compound; symmetry; case; measured; method; work function φ [eV]
Pt3Au2; R-3m; (01-15) surface; -; r²SCAN; 5.55
Hf3CoGe3; C2/m; (113) surface, no spin; -; r²SCAN; 4.45
YMn2Pd9; P4/mmm; (111) surface; -; r²SCAN; 4.28
Hf3Zr2Si4; P41212; (100) surface; -; r²SCAN; 4.06
Na3HgBi; P21/m; (100) surface; -; r²SCAN+rVV10; 2.79
Sc4As3S; Cmmm; (201) surface; -; r²SCAN; 3.67
Hf2ZrGe2; P4/mbm; (211) surface plane; -; r²SCAN; 3.81
TaRhP; Pnma; (112) surface; -; r²SCAN; 4.69
CrAs; P63/mmc; (10-10) surface; -; r²SCAN; 5.30
Y3As2S; Immm; (105) surface plane; -; r²SCAN+rVV10; 3.00
Ti2Ni3P3; Pnma; (103) surface plane, no spin; -; r²SCAN; 4.25
Nb2CuSi2; Immm; (112) surface; -; r²SCAN+rVV10; 4.60
TaMnPd6; P4/mmm; (113) surface plane; -; r²SCAN; 4.65
palladium; -; (100) surface plane; work function = 5.65 eV ((100) face); GGA-PBEsol; 5.23
Zr6MnZn5; P4/mmm; (102) surface plane; -; r²SCAN; 3.86
CaAuIn2; Cmcm; (021) surface plane; -; r²SCAN+rVV10; 3.61
Ca2ZnSi3; Fmmm; (111) surface plane; -; r²SCAN; 4.00
Sc3AsS2; Immm; (103) surface plane; -; r²SCAN; 3.11
NbAu3; I4/mmm; (213) surface; -; r²SCAN+rVV10; 4.92
Ti4Ir3; P-1; (01-3) surface plane; -; r²SCAN; 4.35
Rh2CoAl; Fm-3m; (110) surface; -; r²SCAN; 4.76
9R lithium; R-3m; (10-17) surface plane; Li (phase not stated): work function = 2.9 eV (polycrystal, not well substantiated, field emission); r²SCAN+rVV10; 3.04
Fe8Zn; I4/mmm; (301) surface plane; -; r²SCAN; 4.77
W3Al8; C2/m; (31-2) surface plane; -; r²SCAN; 4.58
RhIrIn2; Fm-3m; (331) surface plane; -; r²SCAN; 4.68
Li10BaMg2; Fmmm; (101) surface; -; r²SCAN; 2.78
HgSb2; P-3m1; (0001) surface plane; -; r²SCAN+rVV10; 4.20
Sr5Rh14B10; Fmmm; (113) surface; -; r²SCAN; 3.11
MgCrB4; Pbam; (110) surface plane; -; GGA-PBEsol; 4.57
HfTa5Nb6; Immm; (101) surface plane; -; r²SCAN; 3.89
Sc2OsZn; Fm-3m; (311) surface plane; -; r²SCAN+rVV10; 3.62
LaGaTe2; Cmcm; (010) surface plane; -; r²SCAN+rVV10; 4.33